Formula & Space group & System & experiment & Method & Result \\
\hline
Te₄As₃PI₄ & P3m1, No. 156 & ε = +2.4% along [11̄00], all other strain components zero & - & ωB97X & theoretical lowest direct bandgap 4.856 eV \\
B₃N₂P & Imm2, No. 44 & -1.5% (100) biaxial strain, out-of-plane dimension fixed & - & HSE12s & theoretical lowest direct bandgap 1.667 eV \\
CaHgCl2 & R-3m & +1.12% shear strain between [0001] and [11-20] & - & LC-ωPBE & theoretical lowest direct bandgap 8.164 eV \\
Cd5HgS5Se & P3m1 & - & - & evGW0@r2SCAN & theoretical lowest direct bandgap 1.050 eV \\
Zn₂Si₂P₃Sb & C2, No. 5 & in the unit cell of Cd₂Si₂P₃Sb & - & hybrid DFT (HSE06) & theoretical lowest direct bandgap 1.429 eV \\
4H-ZnS & - & +1.2% uniaxial strain parallel to [112̄0] & unstrained ZnS (4H, P63mc): band gap 3.85 eV & GLLB-SC & theoretical lowest direct bandgap 3.625 eV \\
K₃AuI₂ & I4/mmm, No. 139 & - & - & DFT (r2SCAN) & theoretical lowest direct bandgap 3.443 eV \\
theta-Al₂O₃ & - & ε = -1.5% along [010], all other strain components zero & unstrained Al2O3 (α (sapphire), R-3c): band gap 8.8 eV & M05-2X & theoretical lowest direct bandgap 10.73 eV \\
ZnV₂O₆ & Amm2, No. 38 & under 8 GPa pressure & ZnV2O6 (C2/m) at ambient pressure: smallest direct gap 2.6 eV (powder, diffuse reflectance) & hybrid DFT (HSE06) & theoretical lowest direct bandgap 3.290 eV \\
CsGaSe₂-mC16 & - & in the unit cell of CsAlSe₂ & - & GW (G₀W₀@HSE06) & theoretical lowest direct bandgap 4.447 eV \\
AgAlSe2 & P-4m2 & +0.75% biaxial strain in the (001) plane & unstrained AgAlSe2 (I-42d): band gap 2.55 eV & DFT-PBEsol & theoretical lowest direct bandgap 0.633 eV \\
Ba₄SrTe₅ & R3̄m, No. 166 & ε = +3.6% along [0001], all other strain components zero & - & B3PW91 & theoretical lowest direct bandgap 3.250 eV \\
delafossite CuInO₂ & R3̄m, No. 166 & sheared by +3.6% between the [0001] and [11̄00] axes & - & hybrid DFT (HSE06) & theoretical lowest direct bandgap 2.645 eV; energy difference ΔE with respect to the unstrained lattice 1.059 meV atom⁻¹; tangential stress 0.686 GPa \\
InGa2Sb3 & I-4m2 & - & - & GW (G₀W₀@HSE06) & theoretical lowest direct bandgap 0.722 eV \\
NaMgRhH₆ & F4̄3m, No. 216 & - & - & hybrid DFT (HSE06) & theoretical lowest direct bandgap 5.039 eV \\
Cs₂NaInBr₄ & P2/m, No. 10 & - & - & hybrid DFT (HSE06) & theoretical lowest direct bandgap 3.828 eV \\
LuNbO₄ & P2/c, No. 13 & - & - & DFT (r2SCAN) & theoretical lowest direct bandgap 4.079 eV \\
Be₂ZnHgS₄ & P4̄2m, No. 111 & biaxially strained by -1% in the (001) plane & - & hybrid DFT (HSE06) & theoretical lowest direct bandgap 2.948 eV; energy difference ΔE with respect to the unstrained lattice 1.263 meV atom⁻¹; average in-plane stress (tensile positive) -1.121 GPa \\
CsAlH₂ & Cmcm, No. 63 & - & - & evGW0@r2SCAN & theoretical lowest direct bandgap 2.059 eV \\
hexagonal Ga₂S₃ & - & biaxially strained by -1% in the (0001) plane & unstrained Ga2S3 (Cc): band gap 3.2 eV & DD-r2SCANH & theoretical lowest direct bandgap 3.508 eV \\
TlPF₄ & C2, No. 5 & - & - & rSCAN & theoretical lowest direct bandgap 4.354 eV \\
MgTl₂Se₄ & P4̄2m, No. 111 & - & - & MS2 & theoretical lowest direct bandgap 0.619 eV \\
SrNiF₆ & R3̄, No. 148 & - & - & DFT (r2SCAN) & theoretical lowest direct bandgap 2.447 eV \\
Ca₆Ge₂O & Fm3̄m, No. 225 & - & - & hybrid DFT (HSE06) & theoretical lowest direct bandgap 0.888 eV \\
Si5GeSn4 & I-4m2 & at 4 GPa & - & hybrid DFT (HSE06) & theoretical lowest direct bandgap 0.755 eV \\
Li2BaSe2 & P-3m1 & - & - & PBE0 & theoretical lowest direct bandgap 4.458 eV \\
Cd₄SSeTe₂ & I4̄2m, No. 121 & in the unit cell of Hg₄SSeTe₂ & - & HSE12+SOC & theoretical lowest direct bandgap 1.324 eV \\
La2Ti2O7 & C2/m & - & La2Ti2O7 (P21): optical gap 4.0 eV & PBEsol+U & theoretical lowest direct bandgap 4.188 eV \\
Na3GaP2O8 & C2/m & on the lattice of Na3InP2O8 & - & M08-SO & theoretical lowest direct bandgap 9.043 eV \\
CaPtAs₂O₈ & C2/m, No. 12 & biaxially strained by +2% in the (001) plane & - & hybrid DFT (HSE06) & theoretical lowest direct bandgap 3.401 eV; energy difference ΔE with respect to the unstrained lattice 4.638 meV atom⁻¹; average in-plane stress (tensile positive) 2.842 GPa \\
BeZn₃Se₂Te₂ & Pmm2, No. 25 & under 4.5 GPa pressure & - & hybrid DFT (HSE06) & theoretical lowest direct bandgap 2.557 eV \\
zircon-type HfSiO₄ & - & - & - & hybrid DFT (HSE06) & theoretical lowest direct bandgap 7.643 eV \\